LDA run on 1T-PdTe2, uniaxial strain ∥ [0001]: -2.25% finished: mean atomic volume = 23.2 A^3/atom [experimental value: unstrained PdTe2 (P-3m1): volume 23.90 Å³/atom (113 K, diffraction)]
AM05 run on BaRhSi3 (#107) finished: near-Fermi-level density of states (DOS, window half-width ≈ 0.2 eV) = 0.365 states/eV per atom